| Crystal | Space group | Case | Method | Remark | Result | expt. |
|---|---|---|---|---|---|---|
| SbAlPAs | #25 | - | PET-OMat-S (machine-learned potential) | - | lowest optical phonon at the zone centre (negative if imaginary) 90.70 cm⁻¹ | - |
| KNaH2 | #123 | +3% shear strain between [110] and [001] | RPBE+D3 | - | lowest optical phonon at the zone centre (negative if imaginary) -141.7 cm⁻¹ | - |
| YGa2 | #191 | - | GGA-PBEsol | - | density 6.249 g/cm³; mean distance to the nearest neighbour 2.648 Å; lattice constant a 4.160 Å; lattice constant c 4.049 Å; mean distance from the Y site to its 12 nearest neighbours 3.141 Å | a = 4.2, c = 4.1 Å |
| Ce2Co2AlAs | #99 | - | GGA-PBE | - | volume 19.4 Å³ per atom | - |
| Y2SbBi | #166 | - | PET-OMat-S (machine-learned potential) | - | shear modulus (Hill average) 28.47 GPa; Young's modulus (Hill average) 72.38 GPa; elastic constant C11 88.63 GPa; elastic constant C12 28.66 GPa; elastic constant C13 40.82 GPa; elastic constant C33 76.45 GPa | - |
| LaYTi2O6 | #123 | at 1.5 GPa | GGA-PBEsol | - | theoretical band gap 0.00 eV | - |
| CsRbSbTlCl6 | F-43m | - | r²SCAN | - | theoretical band gap 1.43 eV | - |
| NbTi3O8 | #21 | - | GGA-PBEsol | - | theoretical band gap 0.00 eV | - |
| Ce3ZrO8 | #12 | at 20 GPa | r²SCAN | - | volume 11.8 Å³ per atom | - |
| KNbS3 | #160 | - | r²SCAN | - | formation energy -1.21 eV per atom | - |
| rock-salt SiC | #225 | - | PW91 | doubtful: it includes the strain energy of another functional's geometry | formation energy 0.49 eV per atom | SiC (β, cubic, F-43m): formation enthalpy = -65.3 kJ/mol, or -0.338 eV/atom (298 K) |
| HfZrS4 | #11 | - | r²SCAN | - | volume 20.3 Å³ per atom | - |
| MgCo7O8 | #156 | +1.5% uniaxial strain along [0001] | GGA-PBE | not the ground state | lattice constant a 3.222 Å; lattice constant c 21.17 Å; density 4.929 g/cm³; mean distance to the nearest neighbour 1.972 Å; shortest distance from Co to its first shell of neighbours 1.966 Å; longest distance from Co to its first shell of neighbours 2.009 Å | - |
| 4H-Si | P63/mmc | - | PET-OMat-S (machine-learned potential) | - | shear modulus (Hill average) 63.97 GPa; Young's modulus (Hill average) 155.2 GPa; elastic constant C11 179.7 GPa; elastic constant C12 53.57 GPa; elastic constant C13 36.64 GPa; elastic constant C33 197.0 GPa | Si (diamond cubic, Fd-3m): Young's modulus = 179 GPa (298 K); Si (phase not stated): shear modulus = 66.5 GPa (isotropic average) |
| Li4SrSe2I2 | #123 | +2% uniaxial strain along [110], other dimensions held | GGA-PBEsol | - | theoretical band gap 2.06 eV | - |
| löllingite (FeAs2) | - | - | PET-OMat-S (machine-learned potential) | - | volume 15.3 Å³ per atom | volume = 15.24 Å³/atom (diffraction) |